First-principles data

1. rock-salt CrN in Fm-3m: GGA-PBEsol (remark: not the ground state) DOS within ~0.2 eV of E$_{F}$ 1.119 states/eV per atom, Fermi-surface average of v$_{F}$ 2.606 10⁵ m/s, spin polarisation near the Fermi level 51.71 %, G$_{VRH}$ 101.5 GPa, E$_{VRH}$ 264.5 GPa, single-crystal elastic constant C11 458.6 GPa [experiment: Young's modulus = 400 GPa (B1-NaCl); CrN (Fm-3m): C11 = 540 GPa (film, X-ray diffraction strain analysis of a polycrystalline coating)]
2. HfTiO4 in C2/m, -1.6% biaxial strain in the (001) plane: rev-vdW-DF2 conduction-band effective mass 0.85 m0
3. zinc-blende aluminum arsenide, +1% (001) biaxial strain: GGA-PBEsol (remark: without LO-TO splitting) top zone-centre optical mode 349 1/cm [experiment: unstrained AlAs (zinc blende, F-43m): highest zone-centre phonon = 363 cm⁻¹ (Raman)]
4. Pb$_{2}$CGe in Cm, -1% (100) biaxial strain: GGA-PBEsol volume 23.4 Å³ per atom
5. HgSnSe$_{2}$ in Cm, -0.5% (001) biaxial strain: DFT-LDA theoretical energy gap 0.00 eV
6. Zn$_{2}$Pb$_{2}$SSe$_{3}$ in Pm: GGA-PBE conduction-band effective mass 0.26 m0
7. Tc$_{4}$MgO$_{8}$ in R$\bar{3}$m: SevenNet-l3i5 (machine-learned potential) (remark: without LO-TO splitting) top zone-centre optical mode 808 1/cm
8. Zr$_{3}$Pb$_{2}$SrO$_{9}$ in Amm2: GGA-PBEsol E$_{form}$ -2.83 eV atom⁻¹
9. TeO3 in R-3c, -4.5% biaxial strain in the (0001) plane: GGA-PBEsol wavenumber of the lowest-lying optical phonon at the Brillouin zone centre (negative if imaginary) 189.2 1/cm
10. CaBa$_{3}$As$_{2}$O in P4/mmm: GGA-PBEsol E$_{form}$ -1.37 eV atom⁻¹
11. InBN$_{2}$ in P3m1: GGA-PBE (remark: without LO-TO splitting) top zone-centre optical mode 1121 1/cm
12. wurtzite AlN in P63mc: WC (remark: doubtful: it includes the strain energy of another functional's geometry) E$_{form}$ -1.54 eV atom⁻¹ [experiment: formation enthalpy = -318.6 kJ/mol (hexagonal)]
13. SnAu$_{2}$S$_{3}$ in Imm2, constrained to the Au$_{2}$SnSe$_{3}$ lattice: GGA-PBEsol mean nearest-neighbour distance 2.421 Å
14. Zn$_{3}$Na$_{2}$Te$_{4}$ in P$\bar{4}$3m, +1% (111) biaxial strain: MACE-MPA-0 (machine-learned potential) strain energy 0.808 meV per atom, average in-plane stress (tensile positive) 0.400 GPa
15. HfZrTi2Se8 in Pm: GGA-PBE conduction-band effective mass 0.43 m0
16. zinc-blende SiGe in F$\bar{4}$3m: Tersoff (force field) G$_{VRH}$ 56.96 GPa, E$_{VRH}$ 140.1 GPa, ΔE (vs. Pmm2 phase) 1.24 meV per atom, polycrystalline Poisson's ratio ν (Hill average) 0.230, empirically predicted hardness H$_{V}$ 8.601 GPa, polycrystalline longitudinal sound velocity 6.424 km s⁻¹
17. SnGeBi$_{4}$Se$_{8}$ in C2/m: DFT-LDA theoretical energy gap 0.19 eV
18. GaAlPAs in Pmc2$_{1}$, at 1.5 GPa: SCAN theoretical lowest direct band-gap energy E$_{dir}$ 1.603 eV
19. zinc-blende TiC in F-43m: PET-OMat-S (machine-learned potential) volume 13.3 Å³ per atom [experiment: TiC (Fm-3m): volume = 10.13 Å³/atom (diffraction)]
20. Fe$_{6}$ZrGe$_{6}$ in P6/mmm, +2.4% (11$\bar{2}$0) biaxial strain: GGA-PBEsol net magnetic moment μ 0.71 Bohr magnetons per atom
21. Cu$_{5}$MgO$_{6}$ in P3m1: r²SCAN net magnetic moment μ 0.41 Bohr magnetons per atom
22. L12 ScIr3 in Pm-3m: revPBE single-crystal elastic constant C44 160.7 GPa, polycrystalline Poisson's ratio ν (Hill average) 0.296, polycrystalline longitudinal sound velocity 4.795 km s⁻¹, v$_{t}$ (polycrystal) 2.581 km s⁻¹, θ$_{D}$ from elastic constants 344.0 K
23. PbSe2O5 in P21/c, -1% uniaxial strain along [010]: HSE06@PBE theoretical energy gap 4.47 eV
24. Hg$_{5}$SSe$_{4}$ in R3m, uniaxial strain ε = -1% along [0001]: GGA-PBEsol volume 28.2 Å³ per atom